Calculated properties

Rb2LiAlF6 (R-3m) by r2SCAN+rVV10 -> magnetic moment per atom 0.00 μB/atom
Lu2C3N6 (#191) by PBE -> magnetic moment per atom 0.00 μB/atom
RuTi2 (#139) by PBEsol -> magnetic moment per atom 0.00 μB/atom
Ni2CoTe2 (P21/m) by PBE -> magnetic moment per atom 0.26 μB/atom
CuKF4 (#11) by r²SCAN -> magnetic moment per atom 0.33 μB/atom
HoNaF4 (#143) by r2SCAN+rVV10 (remark: 4f moments left out) -> magnetic moment per atom 0.00 μB/atom
BaEuSi4 (P-3m1) by r²SCAN -> magnetic moment per atom 0.00 μB/atom
SrIBr (#62) by r2SCAN+rVV10 -> magnetic moment per atom 0.00 μB/atom
LiFeP2S6 (C2) by r2SCAN+rVV10 -> magnetic moment per atom 0.00 μB/atom
AgCs2F4 (#64) by r2SCAN+rVV10 (remark: the magnetic order is undecided) -> magnetic moment per atom 0.14 μB/atom [observed: saturation moment per atom 0.1143 μB (K2NiF4-type layered perovskite, powder, 5 K, field-magnetization scan)]
Cs2SrBrCl3 (Pnma) by r²SCAN -> magnetic moment per atom 0.00 μB/atom
CoDy4LiO8 (#12) by r2SCAN+U (remark: 4f moments left out) -> magnetic moment per atom 0.00 μB/atom
Rh2Ta (#62) by PBE -> magnetic moment per atom 0.00 μB/atom
ZrAc2S5 (#55) by r²SCAN -> magnetic moment per atom 0.00 μB/atom
CdPd2Ti6 (#139) by r²SCAN -> magnetic moment per atom 0.00 μB/atom
TaMnNi2 (I4/mmm) by PBE -> magnetic moment per atom 0.60 μB/atom
RuCuZn2 (Fm-3m) by r²SCAN -> magnetic moment per atom 0.00 μB/atom
BiSnBr2 (P-3m1) by r2SCAN+rVV10 -> magnetic moment per atom 0.00 μB/atom
Cu3PS4 (#121) by r2SCAN+rVV10 -> magnetic moment per atom 0.00 μB/atom
AlOHF2 (#12) by r²SCAN -> magnetic moment per atom 0.00 μB/atom
NaAg3HfTe4 (P-43m) by r2SCAN+rVV10 -> magnetic moment per atom 0.00 μB/atom
Mg4PdPt (I4/mcm) by PBE -> magnetic moment per atom 0.00 μB/atom
FeCrO3 (R-3) by r2SCAN+U -> magnetic moment per atom 0.40 μB/atom
Rb2FeVF6 (I4/mmm) by r²SCAN -> magnetic moment per atom 0.10 μB/atom